Calculated properties

Crystal	Space group	Case	Theory	Result	experiment
FeMn3Ni3	R3m	+1.6% uniaxial strain along [0001]	r2SCAN meta-GGA	lattice constant a 2.435 Å; unit-cell parameter c 42.75 Å; volumetric mass density 9.006 g/cm³; mean nearest-neighbour distance 2.401 Å; shortest Fe nearest-neighbour distance 2.362 Å; distance from iron to the furthest atom in its first coordination sphere 2.522 Å	-
ScZn3AlO6	R3m	under 3 GPa pressure	r2SCAN meta-GGA	lattice constant a 3.203 Å; unit-cell parameter c 41.01 Å; volumetric mass density 4.977 g/cm³; mean nearest-neighbour distance 1.935 Å; shortest Al nearest-neighbour distance 1.849 Å; distance from aluminum to the furthest atom in its first coordination sphere 1.879 Å	-
HoCoC	P4_2/mmc	under 5 GPa pressure	GGA-PBEsol	lattice constant a 3.547 Å; unit-cell parameter c 6.645 Å; volumetric mass density 9.372 g/cm³; mean nearest-neighbour distance 1.992 Å; shortest Co nearest-neighbour distance 1.773 Å; distance from cobalt to the furthest atom in its first coordination sphere 1.773 Å	-
TiNb3Co7Cu	R3m	-	r2SCAN meta-GGA	lattice constant a 4.735 Å; unit-cell parameter c 23.01 Å; volumetric mass density 8.949 g/cm³; mean nearest-neighbour distance 2.446 Å; shortest Ti nearest-neighbour distance 2.630 Å; distance from titanium to the furthest atom in its first coordination sphere 2.887 Å	-
C4H4As8	P2_1/c	-	r2SCAN+D3(BJ)	lattice constant a 9.491 Å; b 6.211 Å; unit-cell parameter c 12.43 Å; volumetric mass density 3.786 g/cm³; mean nearest-neighbour distance 1.625 Å; conventional unit cell angle β 128.7 deg	-
PtIn2GeO6	R3	uniaxial strain ∥ [0001]: +2.4%	r2SCAN meta-GGA	lattice constant a 5.340 Å; unit-cell parameter c 14.56 Å; volumetric mass density 8.222 g/cm³; mean nearest-neighbour distance 2.004 Å; shortest Ge nearest-neighbour distance 1.907 Å; distance from germanium to the furthest atom in its first coordination sphere 1.985 Å	-
CoNi5	C2/m	biaxial ε∥ = +1%, (001) plane	GGA-PBEsol	lattice constant a 4.283 Å; b 7.412 Å; unit-cell parameter c 4.224 Å; volumetric mass density 9.278 g/cm³; mean nearest-neighbour distance 2.444 Å; shortest Ni nearest-neighbour distance 2.443 Å	-
Ca2CdPSb	Cmc2_1	uniaxial strain ∥ [100]: +0.5%	r2SCAN meta-GGA	lattice constant a 4.391 Å; b 16.28 Å; unit-cell parameter c 7.589 Å; volumetric mass density 4.226 g/cm³; mean nearest-neighbour distance 2.794 Å; shortest Ca nearest-neighbour distance 2.855 Å	-
C17H15NO4	P1	-	r2SCAN+D3(BJ)	lattice constant a 6.140 Å; b 7.549 Å; unit-cell parameter c 7.909 Å; volumetric mass density 1.442 g/cm³; mean nearest-neighbour distance 1.122 Å	a = 6.472, b = 7.728, c = 7.996 Å (single crystal, 293.15 K, single-crystal X-ray diffraction, on the paper's own axes)
In2Ga2P2AsSb	C2	-	r2SCAN meta-GGA	lattice constant a 8.300 Å; b 11.82 Å; unit-cell parameter c 5.879 Å; volumetric mass density 5.094 g/cm³; mean nearest-neighbour distance 2.478 Å; conventional unit cell angle β 134.8 deg	-
Ag4SiGeS6	P1	-	r2SCAN meta-GGA	lattice constant a 6.530 Å; b 6.664 Å; unit-cell parameter c 7.003 Å; volumetric mass density 4.631 g/cm³; mean nearest-neighbour distance 2.267 Å; shortest S nearest-neighbour distance 2.078 Å	-
Sc5Co	C2/m	biaxial ε∥ = +0.5%, (001) plane	r2SCAN meta-GGA	lattice constant a 11.14 Å; b 3.294 Å; unit-cell parameter c 7.660 Å; volumetric mass density 3.614 g/cm³; mean nearest-neighbour distance 2.772 Å; shortest Co nearest-neighbour distance 2.623 Å	-
Sc6RuSe2	P-62m	under 6 GPa pressure	r2SCAN meta-GGA	lattice constant a 7.306 Å; unit-cell parameter c 3.672 Å; volumetric mass density 5.172 g/cm³; mean nearest-neighbour distance 2.734 Å; shortest Ru nearest-neighbour distance 2.591 Å; distance from ruthenium to the furthest atom in its first coordination sphere 2.591 Å	-
HfTiAsSb	P6_3mc	-	r2SCAN meta-GGA	lattice constant a 3.864 Å; unit-cell parameter c 13.04 Å; volumetric mass density 8.333 g/cm³; mean nearest-neighbour distance 2.703 Å	-
Ga2SbBi	P-4m2	-	r2SCAN meta-GGA	lattice constant a 4.411 Å; unit-cell parameter c 6.246 Å; volumetric mass density 6.423 g/cm³; mean nearest-neighbour distance 2.689 Å	-
Fe3Pt12Al	P4/mmm	-	GGA-PBEsol	lattice constant a 3.869 Å; unit-cell parameter c 15.37 Å; volumetric mass density 18.29 g/cm³; mean nearest-neighbour distance 2.718 Å; shortest Fe nearest-neighbour distance 2.711 Å; distance from iron to the furthest atom in its first coordination sphere 2.736 Å	-
CaScSb2	I4/mmm	-	r2SCAN meta-GGA	lattice constant a 4.516 Å; unit-cell parameter c 22.40 Å; volumetric mass density 4.779 g/cm³; mean nearest-neighbour distance 3.066 Å; shortest Sc nearest-neighbour distance 2.895 Å; distance from scandium to the furthest atom in its first coordination sphere 3.193 Å	-
Ta7V	Pmmm	-0.8% biaxial strain in the (100) plane	r2SCAN meta-GGA	lattice constant a 3.300 Å; b 4.608 Å; unit-cell parameter c 9.173 Å; volumetric mass density 15.68 g/cm³; mean nearest-neighbour distance 2.786 Å; shortest V nearest-neighbour distance 2.730 Å	-
CaLa2Se3	P-3m1	-	r2SCAN meta-GGA	lattice constant a 4.273 Å; unit-cell parameter c 10.54 Å; volumetric mass density 5.529 g/cm³; mean nearest-neighbour distance 2.988 Å	-
Na2SiSe3	Cmc2_1	biaxial ε∥ = -1%, (001) plane	HSE06 hybrid DFT	lattice constant a 13.45 Å; b 8.013 Å; unit-cell parameter c 6.134 Å; volumetric mass density 3.125 g/cm³; mean nearest-neighbour distance 2.457 Å; shortest Na nearest-neighbour distance 2.888 Å	-
W3GaC2	P6_3/mmc	under 4 GPa pressure	r2SCAN meta-GGA	lattice constant a 3.051 Å; unit-cell parameter c 18.18 Å; volumetric mass density 14.62 g/cm³; mean nearest-neighbour distance 2.223 Å; shortest C nearest-neighbour distance 2.102 Å; distance from carbon to the furthest atom in its first coordination sphere 2.182 Å	-
Ti4TaAl5	P4/mmm	-	r2SCAN meta-GGA	lattice constant a 2.813 Å; unit-cell parameter c 20.43 Å; volumetric mass density 5.210 g/cm³; mean nearest-neighbour distance 2.813 Å	-
Pt2CoPdNi4Si4	Amm2	biaxial ε∥ = -0.5%, (001) plane	r2SCAN meta-GGA	lattice constant a 3.470 Å; b 6.955 Å; unit-cell parameter c 12.07 Å; volumetric mass density 10.29 g/cm³; mean nearest-neighbour distance 2.293 Å; shortest Pt nearest-neighbour distance 2.341 Å	-
Nb4Mn4As7	Fmm2	-	GGA-PBE	lattice constant a 5.176 Å; b 18.76 Å; unit-cell parameter c 18.62 Å	-